* Al₁₂Ru₃Fe [Amm2]: GGA-PBEsol volume 16.7 Å³/atom
* ZnSnCl6 [R-3], +3% biaxial strain in the (0001) plane: GGA-PBEsol volume 23.6 Å³/atom
* Ga₆InSb₄As₃ [R3m]: GGA-PBEsol volume 26.8 Å³/atom
* Al₄Ir₆Rh₃Ag₃ [Cm]: GGA-PBEsol volume 14.4 Å³/atom
* Y₄SSe₅ [C2/m]: PET-OMAD-S (machine-learned potential) volume 26.9 Å³/atom
* ZnHf₂O [Cmcm]: r²SCAN volume 14.9 Å³/atom
* BiLaBa₂O₆ [C2/m]: SOGGA volume 16.6 Å³/atom
* SnGaLiSe₄ [I4̄]: MACE-MPA-0 (machine-learned potential) volume 27.4 Å³/atom
* C4H8N2S2 [C2/c], at 2 GPa: HSE06+D3 volume 8.6 Å³/atom; vs observed: C4H8N2S2 (C2/c) at ambient pressure: volume = 9.57 Å³/atom (273 K, diffraction)
* C8H6N2O2Te4 [P-1], -2% biaxial strain in the (010) plane: r2SCAN+D3(BJ) volume 14.2 Å³/atom
* SrPtTl6 [P4/mmm]: GGA-PBEsol volume 28.5 Å³/atom
* CdAl4Sb4O [R3m]: r²SCAN volume 26.9 Å³/atom
* C₈H₁₂S₄ [P1̄]: rVV10 volume 10.9 Å³/atom
* Ge₃Si₂C [P3m1], under uniaxial strain of +3% in the [0001] direction: r²SCAN volume 18.6 Å³/atom
* Zn₄SSe₂Te [C222]: PET-OMat-S (machine-learned potential) volume 24.1 Å³/atom
* AlCo₆Ni [P4/mmm]: r²SCAN volume 11.1 Å³/atom